DFT results

orthorhombic Ca3Mn2O7 in Cmc21 (uniaxially strained by +3% along [001]) was studied in r2SCAN, where its lattice parameter along the a axis equals 19.24 angstrom, its cell length b equals 5.201 angstrom, its c equals 5.411 angstrom, its mass density equals 4.196 g/cm^3, its mean nearest-neighbor separation equals 2.002 angstrom and its minimum first-shell distance around Mn equals 1.885 angstrom. When Ca3Mn2O7 (Cmc21) is measured, a = 19.418, b = 5.242, c = 5.235 Å (298 K, diffraction, on the paper's own axes).

Within PBEsol, a sheet of PbI2 is found to have a mean nearest-neighbor separation of 3.215 angstrom, a thickness d from the bottommost to the topmost atom of 3.724 angstrom, a lattice parameter along the a axis of 4.539 angstrom and an avg. NN distance at the I site (3 neighbors) of 3.215 angstrom.

CoTe in P63/mmc (+0.75% biaxial strain parallel to (0001)) was studied in PBE, where its lattice parameter along the a axis equals 3.940 angstrom, its c equals 5.269 angstrom, its mass density equals 8.745 g/cm^3, its mean nearest-neighbor separation equals 2.629 angstrom, its minimum first-shell distance around Te equals 2.629 angstrom and its largest Te–ligand distance in the first coordination shell equals 2.629 angstrom. Experimentally, unstrained CoTe (B8, P63/mmc) has a density of 8.77 g/cm³. Experimentally, unstrained CoTe (hP4, P63/mmc) has a = 3.89 Å.

CsRbFCl in P4mm (uniaxially strained by +0.5% along [110]) was studied in vdW-DF-cx, where its ΔE vs. the undeformed cell equals 0.098 meV/atom and its uniaxial stress (+ tensile, − compressive) equals 0.190 GPa.